compound	symmetry	case	method	remark	result	experiment
NbBaP2O8	C2/m	neutral O interstitial (O_i), 36-atom supercell	HISS	-	density of states within about 0.4 eV of the Fermi energy 0.108 states/eV per atom	-
Fe2PdNi	I4/mmm	(100) surface, 5.4 Å film	rMS-RPBEl	doubtful: it includes the strain energy of another functional's geometry	E_surf 2.16 J/m^2	-
Hf2Zr2NbN5	Imm2	(010) surface, 4.5 Å film	PBEsol	-	mean nearest-neighbour (NN) spacing 2.178 Å; vertical distance between the film's topmost and bottommost nuclei 2.740 Å; smallest interatomic separation 2.116 Å	-
GaCu2Y2(100)	Immm	8.2-Å-thick slab	LDA	-	density of states within about 0.2 eV of the Fermi energy 0.918 states/eV per atom	-
InZnLa2(110)	P4/mmm	13.3-Å-thick slab	r2SCAN	-	E_surf 0.86 J/m^2	-
RuRh3	Pm-3m	(311) surface, 9.1 Å film	mBEEF	-	theoretical E_g 0.00 eV	-
SnGa2Mn2	P-3m1	-	PBEsol	-	density of states within about 0.2 eV of the Fermi energy 0.547 states/eV per atom; spin polarisation of the electronic states near the Fermi level 2.86 %; largest local magnetic moment (spin contribution) 2.196 μ_B	-
NaMgIrH6	F-43m	neutral H vacancy, 36-atom cell	DD-r2SCANH	-	theoretical energy gap between occupied and unoccupied states 2.034 eV; net spin magnetisation per cell 1 μ_B; largest local magnetic moment (spin contribution) 0.363 μ_B	-
NiBa2O4(001)	I4/mmm	12.9-Å-thick slab	PBEsol+DMFT	-	maximum long-time d-shell magnetic moment in the paramagnetic phase 0.188 μ_B; largest instantaneous d-shell magnetic moment 1.239 μ_B; quasiparticle mass enhancement 1.219	-
In2Si2O7	C2/m	-	r2SCAN	-	a 6.657 Å; b 8.645 Å; cell parameter along the c axis 4.716 Å	a = 6.626, b = 8.604, c = 4.707 Å (single crystal, 300 K, single-crystal X-ray diffraction, on the paper's own axes)
ordered PbS0.25Se0.75	P21/m	-	TASK	doubtful	m_e* 0.19 m0	-
Sc2O(11-20)	P-3m1	8.0-Å-thick slab	vdW-DF3-opt1	-	workfunction 3.31 eV	-
Bi2SrO6(11-20)	P-31m	5.6-Å-thick slab	HSE06@PBE	-	theoretical min. direct gap 2.468 eV	-
PdTaTiHf(110)	P4mm	4.6-Å-thick slab	r2SCAN	-	E_surf 1.99 J/m^2	-
PdCrP	-	(10-10) surface slab, thickness ~11 Å, W replacing the outermost Cr atoms	PBEsol	-	density of states within about 0.2 eV of the Fermi energy 0.599 states/eV per atom; spin polarisation of the electronic states near the Fermi level 20.74 %; largest local magnetic moment (spin contribution) 2.853 μ_B	-
SnGe	P63mc	(10-10) surface, 7.5 Å film, hydrogen-capped	r2SCAN	-	surface energy referenced to the bulk and molecular H2 0.373 J/m^2	-